Computed values

1. PbCl2-type ThS₂: r2SCAN volume 22.6 Å³/atom; vs expt.: volume 22.25 Å³/atom (diffraction)
2. cubic Laves phase Rh₂Sm: r2SCAN+D3 volume 17.7 Å³/atom; vs expt.: volume 17.61 Å³/atom (diffraction)
3. Magnéli phase V₅O₉ (P1̄, No. 2): HSE06 volume 10.1 Å³/atom; vs expt.: volume 9.99 Å³/atom (diffraction)
4. cubic CeO₂: PBEsol, at 300 K with vibrations, on the crystal relaxed again in that volume 13.3 Å³/atom; vs expt.: volume 13.20 Å³/atom (diffraction)